Calculated properties

r²SCAN+rVV10 run on ordered NiGe0.5Si0.5 (space group No. 4), (100) facet, d_slab = 9.3 Å finished: vacuum work function = 4.75 eV
DFT-PBEsol run on Cd3InGaSnO8 (space group Cm) finished: CBM effective mass = 0.13 m_0
DFT-PBEsol run on ordered Ge0.3Si0.7 (space group No. 8), B substitutional on Si (B_{Si}) (site 6 of 7), 1 in every 21 substituted finished: computed max. energy gap near EF = 0.452 eV, computed HOMO-LUMO gap = 0.000 eV; vs measured: Ge0.3Si0.7 (alloy, amorphous): optical gap = 1.5 eV (film, hydrogenated (a-Si1-xGex:H))
EAM (force field) run on Ta (space group Im-3m), (110) surface, 11.6 Å film finished: surface energy = 1.97 J m⁻²; vs measured: Ta (Im-3m): mean surface energy = 2.5 J/m² (solid-vapor, at the melting point)
DFT-PBEsol run on MnFeB2 (space group No. 31), (100) facet, d_slab = 7.4 Å finished: ⟨dNN⟩ = 1.923 Å, distance between the top and bottom atomic planes of the slab = 5.913 Å, shortest interatomic distance = 1.754 Å
PBE+D4 run on AlSb, (110) facet, d_slab = 17.4 Å finished: electron affinity (EA) = 4.26 eV; vs measured: electron affinity = 3.65 eV (single crystal, (110) face, photoelectric threshold minus gap)
DFT-PBEsol run on 6R-CaSi2, (11-20) facet, d_slab = 3.9 Å finished: ⟨dNN⟩ = 2.499 Å, distance between the top and bottom atomic planes of the slab = 2.114 Å, shortest interatomic distance = 2.274 Å
DFT-PBE run on theta-Al2O3 (space group No. 12), (001) facet, d_slab = 5.5 Å finished: computed Eg (direct) = 2.999 eV; vs measured: bulk Al2O3 (α, R-3c): band gap = 8.7 eV (single crystal)
MACE-MPA-0 (machine-learned potential) run on Ta5NbN6 (space group No. 189), (10-10) facet, d_slab = 13.5 Å finished: surface energy = 2.36 J m⁻²
GFN1-xTB (tight binding) run on SnSi3CGe3 (space group No. 160), neutral Si on the C site (Si_{C}), 32 atoms per supercell finished: near-Fermi-level density of states (DOS, window half-width ≈ 0.4 eV) = 0.181 states/eV per atom
DFT (LDA) run on diamond cubic Si (space group Fd-3m), (111) surface, 9.4 Å film, hydrogen-capped (remark: doubtful: it includes the strain energy of another functional's geometry) finished: excess energy per unit surface area vs. the bulk and free H2 molecules = 0.103 J m⁻²
DFT-PBEsol run on ordered PbS0.5Se0.5 (space group No. 166) finished: cell parameter a = 4.239 Å, unit-cell edge length c = 20.76 Å
WC run on ordered Cs0.2K0.8 (space group No. 12), (010) facet, d_slab = 11.0 Å finished: surface energy = 0.20 J m⁻²
DFT-PBE run on TaTiRu2, film with its surfaces parallel to the (110) planes, ~9 Å thick, outermost Ru replaced by Co finished: vacuum work function = 4.18 eV
BLYP run on GeSiCSn (space group No. 160), (11-20) facet, d_slab = 3.7 Å (remark: doubtful: it includes the strain energy of another functional's geometry) finished: surface energy = 0.60 J m⁻²
DFT-r2SCAN run on rutile HfO2 (space group No. 136), neutral missing O atom (V_{O}), 24 atoms per supercell finished: avg. 1NN radial relaxation around the defect (+ outward, − inward) = -0.018 Å, largest displacement magnitude among host-lattice atoms = 0.049 Å
PBE+D3(BJ) run on 2H-GaS, Zn substitutional on Ga (Zn_{Ga}), (0001)-oriented, in-plane biaxial strain of +0.8%, 1 of 16 sites doped finished: computed max. energy gap near EF = 1.218 eV, computed HOMO-LUMO gap = 0.000 eV; vs measured: undoped GaS (hexagonal, P63/mmc): band gap = 2.59 eV (indirect)
DFT-PBEsol run on fluorite-type CoSi2, (311) facet, d_slab = 4.8 Å finished: near-Fermi-level density of states (DOS, window half-width ≈ 0.2 eV) = 0.516 states/eV per atom
DFT-PBEsol run on CrTi3ZrN5 (space group No. 107), (110) facet, d_slab = 6.4 Å finished: net spin moment = 0.26 μ_B/atom
DFT-PBEsol run on pyrite-type PdSe2, (110) facet, d_slab = 9.0 Å finished: vacuum work function = 4.92 eV; vs measured: PdSe2 (puckered pentagonal layered, Pbca): work function = 4.88 eV (film, 20 layers, Kelvin probe force microscopy)
DFT-PBEsol run on Hf4CN (space group Cmmm) finished: frequency of the lowest Γ-point optical mode (negative values denote imaginary frequencies) = 44.87 cm⁻¹
DFT-PBE run on VMnAlB2 (space group No. 38), (010) facet, d_slab = 8.7 Å (remark: doubtful: it includes the strain energy of another functional's geometry) finished: surface energy = 3.11 J m⁻²
DFT (LDA) run on W2MoSi6 (space group No. 71), (001) facet, d_slab = 14.5 Å finished: near-Fermi-level density of states (DOS, window half-width ≈ 0.2 eV) = 0.437 states/eV per atom
PBEsol+D3(BJ) run on Sn3SSe5, sheet (remark: doubtful) finished: CBM effective mass = 0.32 m_0
PBEsol+D3(BJ) run on In3GaAl2P6 (space group No. 156), neutral missing P atom (V_{P}) (site 3 of 6), 36 atoms per supercell (remark: doubtful) finished: total spin magnetic moment of the cell = 0.500 Bohr magnetons, largest local magnetic moment (spin contribution) = 0.034 Bohr magnetons
r²SCAN+D3(BJ) run on ScAlSe3 (space group No. 156), Cd substitutional on Al (Cd_{Al}), 1 in every 7 substituted finished: cell parameter a = 3.856 Å, unit-cell edge length c = 9.623 Å, doped-site bond distance d_avg, averaged over the 4 nearest neighbours = 2.621 Å, volumetric strain based on volume per atom = 1.484 %
revPBE run on HfMoN2 (space group P-6m2), neutral N interstitial, 36-atom cell finished: near-Fermi-level density of states (DOS, window half-width ≈ 0.4 eV) = 0.444 states/eV per atom
HSE06@PBE run on 2H-PbI2 (space group P-3m1), sheet, 1 layer finished: computed Eg (direct) = 3.593 eV; vs measured: bulk PbI2 (P-3m1): band gap = 2.32 eV (298 K, direct)
rSCAN run on TiCo6Si6 (space group No. 191) finished: near-Fermi-level density of states (DOS, window half-width ≈ 0.4 eV) = 0.536 states/eV per atom
DFT (LDA) run on Ti2RuNiSi2 (space group R-3m), neutral Ni interstitial, 24-atom cell, from the pure elements finished: energy of formation = -0.63 eV
MACE-MPA-0 (machine-learned potential) run on FeCoNi (space group Imm2) (remark: without LO-TO splitting) finished: highest-frequency Γ mode without LO–TO splitting = 222 cm⁻¹
DFT (LDA) run on SnPtSe4 (space group No. 164), Cl substitutional on Se (Cl_{Se}) (next to 3 Sn), 1 in every 16 substituted (remark: doubtful: it includes the strain energy of another functional's geometry) finished: energy of substitution = -0.85 eV